Formula & Symmetry & System & Method & Result & experiment \\
\hline
W₂CaBaO₈ & I4̄, No. 82 & -1.5% biaxial strain in the (001) plane & DFT-PBEsol & lattice constant a 5.364 Å; lattice constant c 12.09 Å; density 6.425 g/cm³; mean distance to the nearest neighbour 1.917 Å; shortest distance from W to its first shell of neighbours 1.782 Å; longest distance from W to its first shell of neighbours 1.786 Å & - \\
GeSb₂S₄ & I4̄m2, No. 119 & - & DFT-PBEsol & lattice constant a 5.410 Å; lattice constant c 10.70 Å; density 4.713 g/cm³; mean distance to the nearest neighbour 2.679 Å & - \\
Co₂Mn₂N & P4/mmm, No. 123 & +1% biaxial strain in the (110) plane & DFT-PBEsol & lattice constant a 3.723 Å; lattice constant c 3.695 Å; density 7.840 g/cm³; mean distance to the nearest neighbour 2.006 Å; shortest distance from Co to its first shell of neighbours 1.847 Å; longest distance from Co to its first shell of neighbours 2.653 Å & - \\
HfPtS2Te2 & - & sheet, -0.75% uniaxial strain along a shortest lattice vector & DFT-PBE & lattice constant a 3.696 Å; lattice constant b 6.278 Å; mean distance to the nearest neighbour 2.567 Å; height between the outermost atoms 3.794 Å; shortest distance from Hf to its first shell of neighbours 2.546 Å; longest distance from Hf to its first shell of neighbours 2.546 Å & - \\
MoWRu4Co2 & P-6m2 & -1% biaxial strain in the (0001) plane & DFT-PBE & lattice constant a 2.706 Å; lattice constant c 17.12 Å; density 12.27 g/cm³; mean distance to the nearest neighbour 2.603 Å; shortest distance from Co to its first shell of neighbours 2.569 Å; longest distance from Co to its first shell of neighbours 2.706 Å & - \\
Mg₂AsTe₂ & P6₃/mmc, No. 194 & - & DFT-PBEsol & lattice constant a 4.085 Å; lattice constant c 17.12 Å; density 5.082 g/cm³; mean distance to the nearest neighbour 2.826 Å; shortest distance from As to its first shell of neighbours 2.774 Å; longest distance from As to its first shell of neighbours 2.774 Å & - \\
PtZrSe₄ & P2/m, No. 10 & at 0.5 GPa & r2SCAN+D3(BJ) & lattice constant a 6.000 Å; lattice constant b 3.754 Å; lattice constant c 6.139 Å; density 7.239 g/cm³; mean distance to the nearest neighbour 2.572 Å; shortest distance from Se to its first shell of neighbours 2.539 Å & - \\
CoNiSi2 & Pmc21 & -2.4% biaxial strain in the (001) plane & DFT-PBEsol & lattice constant a 3.032 Å; lattice constant b 5.612 Å; lattice constant c 5.315 Å; density 6.380 g/cm³; mean distance to the nearest neighbour 2.248 Å; shortest distance from Ni to its first shell of neighbours 2.270 Å & - \\
Ti₂PbSrS₆ & P4/mmm, No. 123 & - & DFT-PBEsol & lattice constant a 4.706 Å; lattice constant c 9.425 Å; density 4.638 g/cm³; mean distance to the nearest neighbour 2.547 Å & - \\
C54 TiSi₂ & - & +1.5% uniaxial strain along [010] & DFT-PBEsol & lattice constant a 4.756 Å; lattice constant b 8.306 Å; lattice constant c 8.494 Å; density 4.119 g/cm³; mean distance to the nearest neighbour 2.524 Å; shortest distance from Si to its first shell of neighbours 2.517 Å & TiSi2 (Fddd): a = 4.8, b = 8.27, c = 8.55 Å (quoted from Rosenkranz and Frommeyer, on the paper's own axes); unstrained TiSi2 (orthorhombic, Fddd): density 4.13 g/cm³ (X-ray density) \\
ordered Cd₀.₅Zn₀.₅Te & R3̄m, No. 166 & - & DFT-PBE & lattice constant a 4.192 Å; lattice constant c 20.81 Å; density 6.811 g/cm³; mean distance to the nearest neighbour 2.943 Å & - \\
Zr₂CoFe₃O₈ & C2/c, No. 15 & - & PBE+U & lattice constant a 10.82 Å; lattice constant b 6.244 Å; lattice constant c 11.09 Å; β of the conventional cell 111.3 ° & - \\